Simulation summary

1. Al3Cu (space group Pm-3m): r2SCAN bulk modulus 106 GPa
2. Ba2Sr4PbSnO2 (space group P-4m2): SevenNet-0+D3(BJ) (machine-learned potential) bulk modulus 44 GPa
3. AuNiSn (space group I4/mmm): PET-OMat-S (machine-learned potential) bulk modulus 103 GPa
4. Cd4Hg2SeS5 (space group P3m1): PBEsol bulk modulus 59 GPa
5. MgZnGeSiN4 (space group P1): PET-OMat-S (machine-learned potential) bulk modulus 166 GPa
6. Ni2GeSi (space group Pmn2_1): PBEsol bulk modulus 168 GPa
7. InAlAsBi (space group R3m): PET-OMAD-S (machine-learned potential) bulk modulus 47 GPa
8. HfZr2N3 (space group P-3m1): PBEsol bulk modulus 276 GPa
9. AuCuSn8 (space group C222): PBEsol bulk modulus 62 GPa
10. GaAlNP (space group P3m1): PBEsol bulk modulus 114 GPa
11. CoPtNi (space group P4/nmm): SevenNet-0 (machine-learned potential) bulk modulus 252 GPa
12. MgLuYAl (space group F-43m): PET-OMat-S (machine-learned potential) bulk modulus 54 GPa
13. Ni3In2Sb2 (space group C2/m): PET-OMat-S (machine-learned potential) bulk modulus 92 GPa
14. Cd2ZnHgTe4 (space group Cm): Stillinger-Weber (force field) bulk modulus 45 GPa
15. ZnO (space group F-43m): PBE bulk modulus 129 GPa [experiment: ZnO (wurtzite (B4), P63mc): bulk modulus = 144 GPa (ultrasonic pulse technique)]
16. Ba2Sr2MoRuO8 (space group Amm2): PBE bulk modulus 120 GPa
17. Pb3S2Se (space group P-3m1): PBE bulk modulus 51 GPa
18. HfZrTiN3 (space group P3m1): SevenNet-0 (machine-learned potential) bulk modulus 270 GPa
19. Li2TaNbN4 (space group C2/m): LDA bulk modulus 157 GPa
20. InGa3SbP3 (space group R3m): GFN1-xTB (tight binding) bulk modulus 69 GPa
21. Sn3Si8Ge (space group P31m): MACE-MPA-0 (machine-learned potential) bulk modulus 69 GPa
22. Y2Sc5InN8 (space group C222): SevenNet-0 (machine-learned potential) bulk modulus 190 GPa
23. SnPbGe6Te8 (space group Cm): PET-OMat-S (machine-learned potential) bulk modulus 31 GPa
24. Cd3ZnTeSe3 (space group Amm2): Stillinger-Weber (force field) bulk modulus 55 GPa